Compound, Space group, Case, Theory, Remark, Result, experimental value
AgTl5, P4/mmm, -, hybrid DFT (HSE06), -, average DOS within approximately ±0.2 eV of the Fermi level 0.442 states/eV per atom, -
MgHf2Ni4Al, P-3m1, +1% biaxial strain in the (10-10) plane, M06-SX, -, calculated band gap 0.00 eV, -
ZrNb2C2, Immm, -, DFT (PBEsol), -, lowest optical-branch frequency at the BZ center (negative for an imaginary mode) 170.1 1/cm, -
Li6AsBi, P-6m2, -, DFT-LDA, -, c33 86.00 GPa; c44 17.89 GPa; Poisson's ratio from the Hill-averaged bulk and shear moduli 0.185; polycrystalline longitudinal sound velocity 4.196 km/s; transverse sound velocity vt of the polycrystalline aggregate 2.608 km/s; elastic Debye temperature θD 329.4 K, -
C6H8B2O4, P-1, -, r2SCAN+D3(BJ), -, average electron effective mass 1.33 m₀, -
BaHfAs2O8, P-3m1, on the lattice of BaHfP2O8, SCAN, "doubtful: a control may not isolate what it is meant to, or may not be quite as described", calculated band gap 5.09 eV, -
layered LiNbO2, -, "+3% uniaxial strain along [1-100], other dimensions held", DFT (r2SCAN), -, "directionally averaged hole effective mass (harmonic mean) 0.630 m₀; strain energy per atom 11.03 meV/atom; uniaxial stress (+ tensile, − compressive) 12.33 GPa", -
Sr2ScO3F, P4/nmm, -, CAM-B3LYP, -, calculated minimum direct band gap 8.494 eV, -
Ba4MgZn3Ge4, Imm2, -, DFT (r2SCAN), -, average DOS within approximately ±0.4 eV of the Fermi level 0.247 states/eV per atom, -
Mg2HgZn2Te5, R3m, -, MACE-MPA-0 (machine-learned potential), -, lowest optical-branch frequency at the BZ center (negative for an imaginary mode) 23.03 1/cm, -
KReF6, R-3m, -, DFT (r2SCAN), -, magnetic moment 0.25 μB/atom, -
LaPb, Pm-3m, -, hybrid DFT (HSE06), -, average DOS within approximately ±0.2 eV of the Fermi level 1.125 states/eV per atom; ⟨vF⟩ 4.948 10⁵ m/s, -
YS, P63/mmc, started as NiAs type, PET-OMat-S (machine-learned potential), -, V/N 21.7 Å³ per atom, YS (Fm-3m): volume = 20.65 Å³/atom (diffraction)
alpha-Zn3P2, P42/nmc, -1.2% uniaxial strain along [001], DFT (r2SCAN), -, V/N 18.2 Å³ per atom, unstrained Zn3P2 (P42/nmc): volume = 18.59 Å³/atom (diffraction)
Fe8GaC4, I4/m, on the lattice of Fe8GaN4, DFT (r2SCAN), -, average DOS within approximately ±0.4 eV of the Fermi level 0.689 states/eV per atom; spin polarisation in the vicinity of the Fermi level -63.84 %; largest local spin magnetic moment μ_spin 1.907 Bohr magnetons, -
AgCl, R3m, -, DFT (r2SCAN), -, directionally averaged hole effective mass (harmonic mean) 0.922 m₀, -
CdHgZn2Te4, Pm, -, LMBJ, -, average electron effective mass 0.13 m₀, -
Sc2Rh4ZnAl, P4/mmm, -, DFT (PBEsol), -, average DOS within approximately ±0.2 eV of the Fermi level 0.326 states/eV per atom; G_VRH 81.28 GPa; E_Hill 211.4 GPa; c11 289.8 GPa; c12 115.1 GPa; c13 125.3 GPa, -
KAu2P, I-42d, -, vdW-DF-C09, doubtful: it includes the strain energy of another functional's geometry, ΔEf -0.12 eV atom⁻¹, -
La4ScSbSe2, P2/m, -, DFT-LDA, -, average DOS within approximately ±0.2 eV of the Fermi level 1.100 states/eV per atom, -
TaMnAl2, P4/mmm, -, DFT-LDA, -, magnetic moment 0.45 μB/atom, -
Ti5Ir, Cmmm, -, HSE12+SOC, -, calculated band gap 0.00 eV, -
Li2HgSiS2Se2, Fmm2, -, DFT (r2SCAN), doubtful, directionally averaged hole effective mass (harmonic mean) 1.027 m₀, -
MnZnF4, C2/c, -, PET-OMat-S (machine-learned potential), -, total energy with respect to the P-1 structure 48.55 meV/atom, -